Crystal & Space group & System & Method & Remark & Result & lab value \\
\hline
KInCl$_4$ & I$\bar{4}$, #82 & - & DSH & - & computed E$_g$^dir 7.373 eV & - \\
VNO & I4$_1$md, #109 & - & MS0 & - & cell volume per atom 10.9 A^3/atom & - \\
ordered Sc$_{0.5}$In$_{0.5}$N & R$\bar{3}$m, #166 & - & PET-OMAD-S (machine-learned potential) & - & arithmetic mean of the Voigt and Reuss shear moduli 112.9 GPa; Young's modulus (Voigt–Reuss–Hill average) 281.3 GPa; stiffness matrix element C11 358.2 GPa; stiffness matrix element C12 108.6 GPa; stiffness matrix element C13 94.47 GPa; stiffness matrix element C33 346.1 GPa & - \\
Sr$_4$SbTe$_2$Cl & I4/mmm, #139 & - & PBEsol & - & formation energy from the elements -1.67 eV per atom & - \\
TaWV2S8 & P3m1 & - & vdW-DF-cx & - & average DOS within approximately ±0.4 eV of the Fermi level 0.427 states/eV per atom; spin polarization ratio near the Fermi energy -15.30 %; maximum site-projected spin moment 0.839 μ_B & - \\
rock-salt BaTe & - & -0.75% isotropic strain within the (001) plane & PET-MAD-S 1.6+D3(BJ) (machine-learned potential) & - & κ$_l$,avg (300 K) 9.663 W/m·K; lattice thermal conductivity perpendicular to the c axis at room temperature 10.09 W/m·K; κ$_{ph}$ ∥ c at room temperature 8.802 W/m·K; directionally averaged lattice thermal conductivity at room temperature without isotope scattering 9.944 W/m·K & - \\
trigonal BaSi$_2$ & P$\bar{3}$m1, #164 & uniaxial ε_[11$\bar{2}$0] = -2.4%, ε$_⊥$ = 0 & HSE06 & - & average DOS within approximately ±0.2 eV of the Fermi level 0.230 states/eV per atom; Fermi-surface average of v$_F$ 6.281 10⁵ m/s & - \\
Zr$_3$N$_4$ & Fd$\bar{3}$m, #227 & - & optB86b-vdW & - & cell volume per atom 13.6 A^3/atom & Zr3N4 (I-43d): volume = 10.94 Å³/atom (diffraction) \\
ScRhNiIn & F-43m & - & PBEsol & - & average DOS within approximately ±0.2 eV of the Fermi level 0.757 states/eV per atom; Fermi-surface average of v$_F$ 4.093 10⁵ m/s & - \\
Ca$_2$AlN$_4$ & I4/mmm, #139 & - & LDA & - & average DOS within approximately ±0.2 eV of the Fermi level 0.861 states/eV per atom & - \\
Au$_3$Cd$_2$ & I4/mmm, #139 & constrained to the Au$_3$Ag$_2$ lattice & r²SCAN & without LO-TO splitting & ω$_{max}$(Γ) 152 cm⁻¹ & - \\
ScPt$_2$Ag & I4/mmm, #139 & constrained to the ScPt$_2$Zn lattice & r²SCAN & - & electron-phonon resistivity at 300 K 7.0 micro-ohm cm & - \\
CaNi$_2$GaSi & I4mm, #107 & - & PBEsol & without LO-TO splitting & ω$_{max}$(Γ) 376 cm⁻¹ & - \\
Au$_4$Ag$_2$ZnCd & I4/mmm, #139 & - & AM05 & doubtful: it includes the strain energy of another functional's geometry & formation energy from the elements -0.11 eV per atom & - \\
ordered ZrGe$_{0.25}$Sn$_{0.75}$ & P$\bar{4}$3m, #215 & - & r²SCAN & - & crystal density 4.891 g cm⁻³; average nearest-neighbor distance 2.721 Å; cell length a 6.459 Å; Zr-site bond length averaged over the 4 nearest neighbours 2.800 Å & - \\
CaPd$_2$Sn & R$\bar{3}$m, #166 & - & PET-MAD-S 1.6 (machine-learned potential) & - & stiffness matrix element C44 19.68 GPa; Poisson's ratio (Voigt–Reuss–Hill average) 0.284; aggregate compressional wave velocity V$_P$ 3.675 km s⁻¹; transverse wave speed c$_T$ in a polycrystalline solid 2.018 km s⁻¹; Debye temperature from elastic constants 240.8 K & - \\
Cd5Hg2S6Se & Imm2 & +1% uniaxial strain along [100] & r²SCAN & without LO-TO splitting & ω$_{max}$(Γ) 283 cm⁻¹ & - \\
Rb$_4$Sn$_3$GeSb$_2$Bi$_2$ & Cm, #8 & - & r²SCAN & - & formation energy from the elements -0.35 eV per atom & - \\
RbTl$_2$CO$_3$F & P2$_1$/m, #11 & - & SevenNet-0 (machine-learned potential) & doubtful: the cell and its end members may not have kept one structure & excess enthalpy over a mechanical mixture of P63/m Tl$_3$CO$_3$F and P63/m Rb$_3$CO$_3$F -15.77 meV/atom & - \\
NbS & P-6m2 & +2% biaxial strain in the (10-10) plane, other dimensions held & HSE06 & - & computed band-gap energy 0.00 eV & - \\
3R-NbS2 & R3m & +0.5% biaxial strain in the (0001) plane & GFN1-xTB (tight binding) & doubtful: it relaxed to a cell whose proportions differ from the given one's by over 8% & cell volume per atom 16.1 A^3/atom & - \\
Cd$_2$Zn$_3$S$_3$Se$_2$ & R3m, #160 & - & MS0 & - & cell volume per atom 23.2 A^3/atom & - \\
ZrCuGe & P4/nmm, #129 & - & PBEsol & - & electron-phonon resistivity at 300 K 14.4 micro-ohm cm & - \\
CsHSe & I4mm, #107 & - & HSE06 & - & computed band-gap energy 3.54 eV & - \\